DFT results

When a (1 1 0)-oriented CaAuInGa surface [C2/m, No. 12] (8.2 Å slab) is calculated with r²SCAN (remark: doubtful), the density of states within about 0.2 eV of the Fermi level is 0.417 states/eV per atom.
We ran HSE06 on the (100) surface of Ga8Al3 [C2/m] (12.8 Å film) and found that its calculated band gap is 0.00 eV.
When Ta substituting for Cu (site 2 of 2) in Cu3AsSe4 [I-42m] (1 in 15) is calculated with r²SCAN, the density of states within about 0.4 eV of the Fermi level is 0.368 states/eV per atom.
We ran r²SCAN on the (110) surface of NiAu [P4/nmm] (8.0 Å film) and found that its density of states within about 0.2 eV of the Fermi level is 0.648 states/eV per atom and its largest spin moment on one atom is 0.856 μB.
We ran mBEEF on a (0 0 1)-oriented CuZrF6 surface [C2/m, No. 12] (12.4 Å slab) (remark: doubtful: it includes the strain energy of another functional's geometry) and found that its surface energy is 0.22 J/m2.
When CsAlTe2 [C2/c, No. 15] is calculated with PBEsol, the volume is 39.6 Å³/atom.
We ran optPBE-vdW on a (10-10)-oriented LaCoZn surface [P-62m, No. 189] (18.2 Å slab) (remark: doubtful: it includes the strain energy of another functional's geometry) and found that its surface energy is 1.25 J/m2.
When the (110) surface of MgC2 [P42/mnm] (11.1 Å film) is calculated with LDA (remark: doubtful: it includes the strain energy of another functional's geometry), the surface energy is 0.93 J/m2.
We ran r²SCAN+SOC on a (1 1 0)-oriented Ta8Zn surface [I4/mmm, No. 139] (13.6 Å slab) and found that its density of states within about 0.2 eV of the Fermi level is 0.966 states/eV per atom.
We ran LDA on neutral interstitial Sn in PbTi2SnO6 [Amm2, No. 38] (30-atom cell, chemical potentials of the pure elements) (remark: doubtful: it includes the strain energy of another functional's geometry) and found that its formation energy is 4.74 eV.
When a (0 1 0)-oriented Cu6Zn5Al surface [Cmmm, No. 65] (6.3 Å slab) is calculated with r²SCAN, the work function is 4.73 eV.
We ran HSE06 on K2CN2 [C2/m, No. 12] and found that its lattice constant a is 5.791 Å, its lattice constant b is 5.733 Å, its lattice constant c is 5.830 Å, its density is 2.148 g/cm³, its mean distance to the nearest neighbour is 1.853 Å and its β of the conventional cell is 109.3 °. Experimentally, it has a = 5.788, b = 5.703, c = 5.786 Å (powder X-ray diffraction, on the paper's own axes).
We ran r²SCAN on a neutral vacant Pd site (11-fold site) in MnPd5As [P4/mmm, No. 123] (28 atoms/cell) and found that its mean outward shift of the defect site's first shell of neighbours is -0.035 Å and its largest shift of a host atom is 0.056 Å.
When a (1 1 0)-oriented Nb3IrPt2 surface [P4/mmm, No. 123] (4.0 Å slab) is calculated with HSE06, the density of states within about 0.2 eV of the Fermi level is 0.805 states/eV per atom.
We ran HSE06 on Pd incorporated on the Al sublattice (site 1 of 2) in D022 VAl3 [I4/mmm, No. 139] (substitution level 1/27) and found that its density of states within about 0.4 eV of the Fermi level is 0.353 states/eV per atom.
We ran HSE12s on YPdZnGe2 [I-4m2, No. 119] and found that its density of states within about 0.4 eV of the Fermi level is 0.180 states/eV per atom.
We ran r²SCAN on Rh incorporated on the Pb sublattice (6-fold site) in Pb3O4 [P4_2/mbc, No. 135] (substitution level 1/12) and found that its lattice constant a is 8.824 Å, its lattice constant c is 6.531 Å, its mean distance from the doped site to its 6 nearest neighbours is 2.008 Å and its change in volume per atom is -3.256 %.
When MoCo5PtAl [Amm2, No. 38] is calculated with PBEsol, the density of states within about 0.4 eV of the Fermi level is 1.218 states/eV per atom, the spin polarisation near the Fermi level is -24.96 % and the largest spin moment on one atom is 0.838 μB.
We ran PBEsol on Si5C [P-6m2] and found that its lattice constant a is 3.555 Å and its lattice constant c is 18.10 Å.
We ran OFR2 on Hg incorporated on the Ga sublattice in Ti2GaN MAX phase (substitution level 1/8) (remark: doubtful: it includes the strain energy of another functional's geometry) and found that its substitution energy is 0.90 eV.
When a (0 0 1)-oriented LuVO3 perovskite surface (10.3 Å slab) is calculated with HSE06 (remark: doubtful: it includes the strain energy of another functional's geometry), the surface energy is 1.61 J/m2.
When a (0 1 0)-oriented BaNiF4 surface [Cmc2_1, No. 36] (7.2 Å slab) is calculated with PBEsol, the ionization potential is 5.69 eV.
When Y2CrMoCSi2 [Cm, No. 8] is calculated with HSE06, the density of states within about 0.4 eV of the Fermi level is 0.241 states/eV per atom.
When a (1 0 0)-oriented Au8Al surface [C2/m, No. 12] (8.8 Å slab) is calculated with r²SCAN, the work function is 4.91 eV.
We ran HSE06 on Si incorporated on the Ge sublattice in Hf3Ge [P1, No. 1] (substitution level 1/8) and found that its density of states within about 0.4 eV of the Fermi level is 0.617 states/eV per atom.
We ran PBEsol on ZrTaCoSi2 [I-4m2, No. 119] and found that its lattice constant a is 3.767 Å and its lattice constant c is 10.94 Å.
We ran PBEsol on AgFeS2O8 [C2/m, No. 12] (remark: not the ground state) and found that its largest spin moment on one atom is 3.890 μB.
When Ni incorporated on the Cu sublattice in L12 Cu3Zn (substitution level 1/24) is calculated with SevenNet-l3i5 (machine-learned potential), the substitution energy is -0.15 eV.
When S substituting for Se (site 2 of 2) in Pb2SeTe [P2/m] (1 in 6) is calculated with DD-r²SCANH (remark: doubtful: the cells may differ in a second way, such as a distortion that only some of them made, so their differences needn't come from the stated change), the calculated widest gap near the Fermi level is 1.036 eV. In experiments on undoped PbSe0.5Te0.5 (alloy, Fm-3m), the band gap is 0.3 eV (300 K, optical gap).
We ran HISS on Cd3Zn2Te3Se2 [Cm, No. 8] and found that its hole mass (harmonic mean over directions) is 0.275 m_e and its energy of mixing from Cd3Zn2Se5 and Cd3Zn2Te5 in the Cm structure is 16.68 meV/atom.
We ran PBEsol on Rh3CoAl4 [P4/mmm] and found that its volume is 12.7 Å³/atom.
We ran BLYP on a (0 1 0)-oriented Cs2PdAuO4 surface [Amm2, No. 38] (7.8 Å slab) and found that its density of states within about 0.2 eV of the Fermi level is 0.752 states/eV per atom.